First-principles data

1. ordered W₀.₈Mo₀.₂C [P6̄m2, hexagonal], niobium substituting for tungsten (site 1 of 2), 1 of 16 replaced: r2SCAN meta-GGA unit-cell edge length a 2.917 Å, unit-cell edge length c 14.18 Å, mean distance between the dopant and its 6 nearest neighbours 2.238 Å, per-atom volume change ΔV/V_0 0.488 %
2. SrCu₂GeS₄ [P3₂21, trigonal]: r2SCAN meta-GGA unit-cell edge length a 6.139 Å, unit-cell edge length c 15.20 Å
3. Ta3B2 [P4/mbm], Ti substituting for Ta (12-fold site), 1 in 18: r2SCAN meta-GGA unit-cell edge length a 6.169 Å, unit-cell edge length c 3.284 Å, mean distance between the dopant and its 12 nearest neighbours 2.697 Å, per-atom volume change ΔV/V_0 -0.532 %
4. platinum copper telluride (PtCuTe₄) [P2/m, monoclinic]: r2SCAN meta-GGA unit-cell edge length a 5.312 Å, lattice parameter b 3.991 Å, unit-cell edge length c 7.138 Å
5. A15 niobium-germanium: r2SCAN meta-GGA unit-cell edge length a 5.147 Å [measured: a = 5.168 Å (cubic, X-ray diffraction)]
6. copper bismuth oxide (Cu₂BiO₄) [I4₁/a, tetragonal]: DFT (PBEsol) unit-cell edge length a 5.763 Å, unit-cell edge length c 9.685 Å, ρ 8.262 g/cm3, nearest-neighbor distance averaged over all atoms 1.956 Å, mean interatomic distance between copper and its 4 nearest neighbouring atoms 1.880 Å
7. W3Mo [Fm-3m], Ta substituting for W (next to 8 W), 1 in 24: r2SCAN meta-GGA unit-cell edge length a 6.337 Å, mean distance between the dopant and its 8 nearest neighbours 2.763 Å, per-atom volume change ΔV/V_0 0.341 %
8. rock-salt CaO [Fm-3m], Bi substituting for Ca, 1 in 16: r2SCAN meta-GGA unit-cell edge length a 4.830 Å, mean distance between the dopant and its 6 nearest neighbours 2.536 Å, per-atom volume change ΔV/V_0 2.220 %
9. Zn2STe [Cm]: DFT (PBEsol) unit-cell edge length a 6.998 Å, lattice parameter b 4.040 Å, unit-cell edge length c 20.01 Å
10. sodium zinc oxide (Na₂ZnO₂) [P2₁/c, monoclinic], cadmium substituting for sodium (site 1 of 2), 1 of 16 replaced: r2SCAN meta-GGA unit-cell edge length a 7.729 Å, lattice parameter b 5.969 Å, unit-cell edge length c 5.704 Å, mean distance between the dopant and its 4 nearest neighbours 2.329 Å, per-atom volume change ΔV/V_0 1.252 %
11. Pt-Pd-Cu-Sn compound PtPdCuSn [I4̄m2, tetragonal]: r2SCAN meta-GGA unit-cell edge length a 4.066 Å, unit-cell edge length c 7.459 Å
12. Sr-Pd compound Sr₂Pd₃ [Cmce, orthorhombic]: r2SCAN meta-GGA unit-cell edge length a 5.574 Å, lattice parameter b 10.10 Å, unit-cell edge length c 8.320 Å, ρ 7.014 g/cm3, nearest-neighbor distance averaged over all atoms 2.869 Å, shortest interatomic distance d_min 2.692 Å
13. Ti-Al compound Ti₂Al₃ [P4/m, tetragonal], gallium substituting for aluminum (next to 6 Al and 6 Ti), 1 of 24 replaced: r2SCAN meta-GGA unit-cell edge length a 6.286 Å, unit-cell edge length c 4.017 Å, mean distance between the dopant and its 12 nearest neighbours 2.820 Å, per-atom volume change ΔV/V_0 -0.158 %
14. H₄CoO₂Br₂ [C2/m, monoclinic], selenium substituting for bromine, 1 of 6 replaced: DFT (PBEsol) unit-cell edge length a 8.809 Å, lattice parameter b 8.242 Å, unit-cell edge length c 3.659 Å, mean distance between the dopant and its 2 nearest neighbours 2.299 Å, per-atom volume change ΔV/V_0 -3.066 %
15. BeCN₂ [I4̄2d, tetragonal], arsenic substituting for nitrogen, 1 of 24 replaced: HSE06 hybrid DFT unit-cell edge length a 7.933 Å, unit-cell edge length c 5.045 Å, mean distance between the dopant and the closest atom 1.717 Å, per-atom volume change ΔV/V_0 4.803 %
16. aluminum arsenate [P2₁, monoclinic], antimony substituting for arsenic, 1 of 8 replaced: HSE06 hybrid DFT unit-cell edge length a 5.191 Å, lattice parameter b 8.718 Å, unit-cell edge length c 5.268 Å, mean distance between the dopant and its 4 nearest neighbours 1.844 Å, per-atom volume change ΔV/V_0 1.444 %
17. lanthanum yttrium sulfide (La₃Y₅S₈) [R3̄m, rhombohedral]: r2SCAN meta-GGA unit-cell edge length a 7.963 Å, unit-cell edge length c 19.86 Å
18. tantalum niobium vanadium nitride (Ta₄NbVN₆) [P6̄, hexagonal]: r2SCAN meta-GGA unit-cell edge length a 5.165 Å, unit-cell edge length c 5.737 Å
19. zirconium nickel silicide (ZrNi₂Si₂) [I4/mmm, tetragonal], copper substituting for nickel, 1 of 10 replaced: r2SCAN meta-GGA unit-cell edge length a 3.749 Å, unit-cell edge length c 9.693 Å, mean distance between the dopant and its 4 nearest neighbours 2.303 Å, per-atom volume change ΔV/V_0 0.458 %
20. δ-Al₃Ni₂ [P3̄m1, trigonal], mercury substituting for aluminum (11-fold site), 1 of 18 replaced: r2SCAN meta-GGA unit-cell edge length a 4.012 Å, unit-cell edge length c 4.924 Å, mean distance between the dopant and its 11 nearest neighbours 2.739 Å, per-atom volume change ΔV/V_0 1.571 %
21. Mo-Cr compound MoCr₄ [I4/m, tetragonal]: r2SCAN meta-GGA unit-cell edge length a 6.495 Å, unit-cell edge length c 2.908 Å
22. Y₈Ge₅Te [I4̄, tetragonal], antimony substituting for germanium (site 1 of 2), 1 of 10 replaced: r2SCAN meta-GGA unit-cell edge length a 8.980 Å, unit-cell edge length c 8.835 Å, mean distance between the dopant and its 8 nearest neighbours 3.145 Å, per-atom volume change ΔV/V_0 1.082 %
23. Hf-Zn compound Hf₂Zn₃ [Cmcm, orthorhombic]: r2SCAN meta-GGA unit-cell edge length a 3.204 Å, lattice parameter b 25.60 Å, unit-cell edge length c 4.190 Å, ρ 10.69 g/cm3, nearest-neighbor distance averaged over all atoms 2.624 Å, shortest interatomic distance d_min 2.423 Å
24. ordered Mg₀.₂₅Zn₀.₇₅O [Cmcm, orthorhombic], lithium substituting for magnesium, 1 of 4 replaced: r2SCAN meta-GGA unit-cell edge length a 7.803 Å, lattice parameter b 7.771 Å, unit-cell edge length c 6.448 Å, mean distance between the dopant and its 4 nearest neighbours 1.978 Å, per-atom volume change ΔV/V_0 -0.971 %
25. ordered SnS₀.₅Te₀.₅ [Pmc2₁, orthorhombic], antimony substituting for tellurium, 1 of 8 replaced: r2SCAN meta-GGA unit-cell edge length a 4.149 Å, lattice parameter b 4.824 Å, unit-cell edge length c 11.90 Å, mean distance between the dopant and its 6 nearest neighbours 3.110 Å, per-atom volume change ΔV/V_0 -0.721 %
26. Cu2CoSnS4 [I-42m]: r2SCAN meta-GGA unit-cell edge length a 5.371 Å, unit-cell edge length c 10.72 Å [measured: a = 5.396, c = 10.789 Å (diffraction)]
27. Ti2O3 [Immm], N substituting for O (site 1 of 2), 1 in 27: r2SCAN meta-GGA unit-cell edge length a 2.963 Å, lattice parameter b 3.926 Å, unit-cell edge length c 9.072 Å, mean distance between the dopant and its 4 nearest neighbours 1.961 Å, per-atom volume change ΔV/V_0 0.477 %
28. Zr₃GeO₈ [I4̄2m, tetragonal], iridium substituting for germanium, 1 of 4 replaced: r2SCAN meta-GGA unit-cell edge length a 5.038 Å, unit-cell edge length c 10.48 Å, mean distance between the dopant and its 4 nearest neighbours 1.947 Å, per-atom volume change ΔV/V_0 0.720 %
29. Rh-Au-In compound Rh₂AuIn [P4/mmm, tetragonal]: r2SCAN meta-GGA unit-cell edge length a 4.411 Å, unit-cell edge length c 3.302 Å
30. AgGa3As2Se2 [P-4m2], Hg substituting for Ag, 1 in 4: r2SCAN meta-GGA unit-cell edge length a 4.032 Å, unit-cell edge length c 11.94 Å, mean distance between the dopant and its 4 nearest neighbours 2.706 Å, per-atom volume change ΔV/V_0 1.766 %
31. K₂BF₆ [Cm, monoclinic], oxygen substituting for fluorine (site 4 of 4), 16.7% O doping: r2SCAN meta-GGA (remark: doubtful) unit-cell edge length a 9.792 Å, lattice parameter b 5.358 Å, unit-cell edge length c 5.136 Å
32. vanadium boride (V₃B₂) [P4/mbm, tetragonal]: r2SCAN meta-GGA unit-cell edge length a 5.706 Å, unit-cell edge length c 3.011 Å, ρ 5.911 g/cm3, nearest-neighbor distance averaged over all atoms 2.083 Å, shortest interatomic distance d_min 1.787 Å [measured: a = 5.745, c = 3.032 Å (D5a, tetragonal), density 5.75 g/cm³ (tetragonal, theoretical density)]